Compound  Symmetry  Case  Theory  Remark  Result  expt.
Sn2PbSi5  Pm, monoclinic  (001) biaxial strain, ε = +1.2%  SevenNet-0 (machine-learned potential)  -  cell volume per atom 26.8 Å3/atom  -
WMo2Pt6  C2/m, monoclinic  -  EAM (force field)  -  min. optical phonon freq. at Γ (imag. as negative) 40.17 cm⁻¹  -
InAlPAs  R3m, rhombohedral  -  DFT-r2SCAN  doubtful  electron band mass 0.33 m0  -
MnWAl2  P4/mmm, tetragonal  -  PET-OMat-S (machine-learned potential)  -  bulk elastic modulus 137 GPa  -
AgGaSeTe  P4mm, tetragonal  -  MACE-MPA-0 (machine-learned potential)  without LO-TO splitting  highest phonon wavenumber at q = 0 (without LO–TO splitting) 112 cm⁻¹  -
Cu3Al5  Pm, monoclinic  uniaxial strain ∥ [100]: +2%  DFT-PBEsol  -  electronic density of states near the Fermi level (within about 0.2 eV) 0.316 states/eV per atom  -
alpha-quartz silica  -  (0001) biaxial strain, ε = +1.2%  DFT-r2SCAN  -  cell volume per atom 12.9 Å3/atom  unstrained SiO2 (P3221): volume 12.55 Å³/atom (diffraction)
AlNbO4  P-4m2  at 2 GPa  DFT-PBE  -  volume change -1.147 %  -
ordered MoS1.5Se0.5  P-3m1, trigonal  -  PBE+D3(BJ)  -  ΔHf -0.92 eV atom⁻¹  -
PdCo  P-3m1, trigonal  -  DFT-PBE  -  electronic density of states near the Fermi level (within about 0.2 eV) 0.803 states/eV per atom; average vF 3.912 10⁵ m/s; near-EF spin polarization -55.93 %; maximum local spin moment 1.873 μB  PdCo (alloy, Fm-3m): ordered moment 2 μB (for Co, neutron diffuse scattering)
PtPd3SiGe3  Pm  -  DFT-PBEsol  -  ΔHf -0.54 eV atom⁻¹  -
SnSiGe2  I-42d  -  GFN1-xTB (tight binding)  -  min. optical phonon freq. at Γ (imag. as negative) 40.58 cm⁻¹  -
LaNiZn  P-62m, hexagonal  -  DFT (LDA)  -  cell volume per atom 18.5 Å3/atom  -
vanadium monosulfide  Cmcm, orthorhombic  keeping the VSe lattice  DFT-PBEsol  -  theoretical band-gap energy 0.43 eV  -
anatase (titanium dioxide)  -  -  PBEsol+U  -  theoretical band-gap energy 2.36 eV  band gap 3.2 eV (anatase, bulk)
KLaTi2O6  P4/mmm  -2% biaxial strain in the (001) plane  PET-OMAD-S (machine-learned potential)  -  cell volume per atom 11.7 Å3/atom  -